Computed values

| crystal | symmetry | case | expt. | theory | remark | result |
|---|---|---|---|---|---|---|
| Co6 Mg1 P4 | P-6m2 | +2% strain along the [0001] axis, no transverse cell relaxation | - | PET-OMAD-S (machine-learned potential) | - | energy relative to the unstrained cell 4.220 meV/atom; uniaxial stress, positive in tension 6.003 GPa |
| Se2 Ta1 | - | 2D sheet, uniaxial strain of +2% in the sheet plane, transverse to the shortest primitive vector | - | GGA-PBEsol | - | work function 5.46 eV |
| Ge1 N2 Zn1 | P3m1 | - | - | PW91 | - | energy relative to the Pna21 order 194.9 meV/atom |
| ordered GaSb<sub>0.25</sub>P<sub>0.75</sub> | P-43m | - | - | GGA-PBEsol | - | density 4.646 g/cm³; mean distance to the nearest neighbour 2.411 Å; lattice constant a 5.608 Å; mean distance from the Sb site to its 4 nearest neighbours 2.551 Å |
| Ge1 O8 Si2 Zr1 | P3 | 2 GPa | - | r²SCAN | doubtful | hole mass (harmonic mean over directions) 2.728 m_e |
| Mo1 N3 Ta1 W1 | R3 | (0001) in-plane biaxial strain of +4.5% | - | GGA-PBEsol | - | volume 10.9 Å³ per atom |
| Cl1 F1 K2 | P4/mmm | - | - | GGA-PBEsol | - | volume 25.6 Å³ per atom |
| Cl1 Cs2 F6 Pb1 | Fm-3m | - | - | r²SCAN | - | density of states within about 0.2 eV of the Fermi level 0.947 states/eV per atom |
| Hf1 O6 Pb2 Zr1 | P4/mmm | 12 GPa | - | DFT-LDA | - | volume 13.0 Å³ per atom |
| ordered Sn<sub>0.25</sub>Ge<sub>0.125</sub>Si<sub>0.625</sub> | P3m1 | - | - | GGA-PBEsol | without LO-TO splitting | top optical phonon 454 cm⁻¹ |
| As2 Cr2 I2 V1 | C2/m | +1.6% [001] uniaxial strain | - | GGA-PBEsol | - | longest distance from As to its first shell of neighbours 2.497 Å; mean transverse strain -0.311 % |
| Eu1 Mg1 Ni1 | P2<sub>1</sub>3 | - | - | PBE+U | - | largest spin moment on one atom 6.750 μB |
| Hf1 Mo1 N2 | P3m1 | (0001) in-plane biaxial strain of -1.6% | - | MACE-MPA-0 (machine-learned potential) | - | volume 11.0 Å³ per atom |
| Ga1 In1 O4 Zn1 | R3m | - | Ga1 In1 O4 Zn1 (R-3m): band gap = 3.5 eV (single crystal) | r²SCAN+rVV10 | - | theoretical band gap 1.51 eV |
| Al1 Ga2 Lu1 O6 | R3 | - | - | HSE06@PBE | - | theoretical band gap 5.11 eV |
| S2 Sn1 Zn1 | R3m | (0001) biaxial strain, ε<sub>∥</sub> = +2.4%, ε<sub>⊥</sub> = 0 | - | DFT-LDA | - | theoretical band gap 0.75 eV |
| Br1 Cu1 I1 Li1 | R3m | - | - | GGA-PBE | - | lowest optical phonon at the zone centre (negative if imaginary) 31.45 cm⁻¹ |
| Co1 O4 V1 | Cmmm | (010) in-plane biaxial strain of +0.5% | - | CHGNet 0.3.0 (machine-learned potential) | - | energy relative to the unstrained cell 0.382 meV/atom; mean in-plane stress, positive in tension 1.248 GPa |
| WMoO6 | - | sheet, +2.4% biaxial strain in its plane | - | r²SCAN | doubtful | electron affinity 6.63 eV |
| S2 Se1 Zn3 | P3m1 | 1.5 GPa | - | HSE06@PBE | - | theoretical smallest direct gap 2.771 eV |
| Mo2NbN3 | P-6 | -0.75% uniaxial strain along [0001] | - | revTPSS | - | density of states within about 0.2 eV of the Fermi level 0.800 states/eV per atom |
| Be2Cr | P63/mmc | -2.4% biaxial strain in the (10-10) plane | - | GGA-PBE | doubtful | theoretical band gap 0.00 eV |
| Ni3 Pd1 | Cmmm | - | - | GGA-PBE | - | density of states within about 0.2 eV of the Fermi level 1.584 states/eV per atom; mean Fermi velocity 2.471 10⁵ m/s; spin polarisation near the Fermi level -78.55 %; largest spin moment on one atom 0.768 μB |
| Fe1 H2 Mn1 O4 | Pmc2<sub>1</sub> | 6 GPa | - | HSE | - | net moment 0.12 μB per atom |
| C1 Hf1 N2 Nb2 | Imm2 | -1.2% [010] uniaxial strain | - | PET-MAD-S 1.6 (machine-learned potential) | - | energy relative to the unstrained cell 3.017 meV/atom; uniaxial stress, positive in tension -7.130 GPa |
| InGaS2 | R3m | - | - | vdW-DF-cx | - | mean electron mass 0.15 electron masses |
| Ir4 Sc1 Sr1 | F-43m | (001) in-plane biaxial strain of +4.5% | - | SevenNet-l3i5 (machine-learned potential) | - | energy relative to the unstrained cell 26.39 meV/atom; mean in-plane stress, positive in tension 4.933 GPa |
| C15 TiCo2 | Fd-3m | - | - | GGA-PBEsol | - | density of states within about 0.2 eV of the Fermi level 1.357 states/eV per atom; largest spin moment on one atom 0.000 μB; spin polarisation near the Fermi level -15.85 % |
| ordered AlP<sub>0.5</sub>Sb<sub>0.5</sub> | R3m | 2 GPa | - | PBE+D3 | - | theoretical band gap 0.44 eV |
| Cs4CdNi3F12 | R-3m | +3.6% biaxial strain in the (0001) plane | unstrained Cs4CdNi3F12 (R-3m): a = 6.21, c = 30 Å (diffraction) | r²SCAN | - | lattice constant a 6.428 Å; lattice constant c 29.22 Å; density 4.994 g/cm³; mean distance to the nearest neighbour 2.257 Å; shortest distance from Cd to its first shell of neighbours 2.287 Å; longest distance from Cd to its first shell of neighbours 2.287 Å |
| CdZn3Te4 | P3m1 | -1.2% biaxial strain in the (0001) plane | - | DFT-LDA | - | theoretical smallest direct gap 0.745 eV |
| Mg1 S2 Se2 Zn3 | P3m1 | -0.75% [0001] uniaxial strain | - | GGA-PBE | - | theoretical band gap 1.49 eV |